Simulation summary

DFT-PBEsol run on MnPb2 (I4/mcm), cell parameters taken from MnSn2 finished: net magnetization = 0.74 Bohr magnetons per atom
DFT (r2SCAN) run on Gd2BiO2 (I4/mmm), shear strain of +4.5% between the [001] and [100] directions finished: net magnetization = 2.80 Bohr magnetons per atom
DFT (LDA) run on TaZrTi2O8 (P422) finished: net magnetization = 0.08 Bohr magnetons per atom
DFT (r2SCAN) run on MnFe14Al (Cmmm), +1.5% [001] uniaxial strain finished: net magnetization = 2.29 Bohr magnetons per atom
MS0 run on UPd2Sn3 (P6/mmm) (remark: not the ground state) finished: net magnetization = 0.48 Bohr magnetons per atom
DFT (r2SCAN) run on La4Ni3PtO10 (P-1), -3% biaxial strain in the (001) plane, other dimensions held finished: net magnetization = 0.22 Bohr magnetons per atom
r²SCAN+rVV10 run on Co3Pt2Fe3 (R-3m) finished: net magnetization = 2.00 Bohr magnetons per atom
DFT (r2SCAN) run on Mn2Ni3AlS8 (R-3m) finished: net magnetization = 0.47 Bohr magnetons per atom
DFT (r2SCAN) run on Mn2GeCl6 (C2/m), on the lattice of Mn2GeBr6 finished: net magnetization = 1.11 Bohr magnetons per atom
SOGGA run on Cr2GaN (R3m), AFM, alternating (11-20) planes finished: net magnetization = 0.00 Bohr magnetons per atom
vdW-DF2 run on Ru4IrCo (P3m1), -2.4% [11-20] uniaxial strain finished: net magnetization = 0.21 Bohr magnetons per atom
r²SCAN+SOC run on FePdSb (P4/nmm) finished: net magnetization = 0.95 Bohr magnetons per atom
PBEsol+SOC run on Fe6SiGe (P4/mmm), FM state finished: net magnetization = 1.25 Bohr magnetons per atom
DFT-PBEsol run on Ti2MnSe3S3 (Cm) finished: net magnetization = 0.32 Bohr magnetons per atom
r²SCAN+SOC run on NiFe (Pm-3m) finished: net magnetization = 1.91 Bohr magnetons per atom [measured: NiFe (alloy, Fm-3m): saturation moment per atom 1.64 μB (magnetic induction)]
DFT (r2SCAN) run on SrCrF4 (I4/mcm), spins alternating (101) planes finished: net magnetization = 0.00 Bohr magnetons per atom
DFT (r2SCAN) run on BaSrMnZn2As2O2 (I4mm) finished: net magnetization = 0.54 Bohr magnetons per atom
DFT-PBEsol run on MnO (R-3m) finished: net magnetization = 0.00 Bohr magnetons per atom
DFT (r2SCAN) run on Mn5Co6Ge (Immm), -1% uniaxial strain along [001] finished: net magnetization = 1.75 Bohr magnetons per atom
MS-PBEl run on HfZrTi2V2Ru2 (P-4m2) finished: net magnetization = 0.00 Bohr magnetons per atom
DFT-PBEsol run on MgV2O5 (Cmcm), at 3 GPa finished: net magnetization = 0.25 Bohr magnetons per atom
TASK run on TiCr2S6 (C2/m), +1.5% [010] uniaxial strain finished: net magnetization = 0.48 Bohr magnetons per atom
WC run on Fe3Pt2Pd (P4/mmm), spins parallel finished: net magnetization = 1.63 Bohr magnetons per atom
mBEEF run on Cr2TiTaN4 (Cm) finished: net magnetization = 0.00 Bohr magnetons per atom